DFT results

[r2SCAN] TiRhGe [Pnma, no. 62]: magnetic moment = 0.00 μB per atom
[r2SCAN] LaZnC [C2/m, no. 12]: shear modulus = 17 GPa, Young's modulus = 46 GPa
[HSE06] β′-MoO3 [P21/c, no. 14]: computed least direct gap = 2.83 eV; vs experiment: MoO3 (orthorhombic alpha-MoO3, Pnma): smallest direct gap 3.2 eV (nanostructure, diffuse reflectance spectroscopy)
[r2SCAN+rVV10] Zr10Al3Sb3 [P-62m, no. 189]: elongation of the equilibrium shape = 1, flatness of the equilibrium shape = 1.09, share of the equilibrium shape on its main form of face = 33 %, mean surface energy of the equilibrium shape = 1.87 J/m², formation energy of a 5 nm particle = -0.348 eV per atom, sphericity of the equilibrium shape = 0.97
[r2SCAN] Nb4VSe8 [P63/mmc, no. 194] (remark: the magnetic order is undecided): largest atomic moment = 1.92 μB, magnetisation = 0.00 T, size of the spin polarisation at Fermi level = 0.00 %, lead of parallel spins over the best other order = -3 meV per magnetic atom
[r2SCAN] TiVGaN [P-3m1, no. 164]: volume = 12.2 Å³ per atom
[HSE06, as a correction to r2SCAN+rVV10] CsYCdSe3 [Cmcm, no. 63], (010) surface plane, atoms: as cut: ionisation energy by HSE06 = 2.76 eV, electron affinity by HSE06 = -0.33 eV
[r2SCAN] β-GaN: magnetic moment = 0.00 μB per atom
[r2SCAN+rVV10] Zr2N2S [P-3m1, no. 164]: volume = 14.5 Å³ per atom; vs experiment: volume 14.43 Å³/atom (diffraction)
[r2SCANh] LaMnSbO6 [P312]: volume = 13.1 Å³ per atom
[r2SCAN] Hf4BN3 [R-3m]: density = 13.05 g/cm³, energy above competing phases = 74 meV/atom, cohesive energy = 7.34 eV/atom, states at Fermi level = 0.22 per eV per atom
[r2SCAN+rVV10] PrNiIn4 [Cmcm, no. 63]: elongation of the equilibrium shape = 1.02, flatness of the equilibrium shape = 1.04, share of the equilibrium shape on its main form of face = 42 %, mean surface energy of the equilibrium shape = 1.08 J/m², formation energy of a 5 nm particle = -0.293 eV per atom, sphericity of the equilibrium shape = 0.95
[r2SCAN] FeNb3S6 [P6322, no. 182]: density = 4.90 g/cm³, energy above competing phases = -21 meV/atom, cohesive energy = 5.37 eV/atom, states at Fermi level = 0.48 per eV per atom; vs experiment: density 4.98 g/cm³ (edgarite)
[HSE06] Zn3TeS2 [Cc, no. 9]: volume = 22.7 Å³ per atom
[r2SCAN] Sr2Cu3Ge5 [Ibam]: density = 6.37 g/cm³, energy above competing phases = 35 meV/atom, cohesive energy = 3.82 eV/atom, states at Fermi level = 0.27 per eV per atom
[r2SCAN] LiPdGa2 [Fm-3m]: magnetic moment = 0.00 μB per atom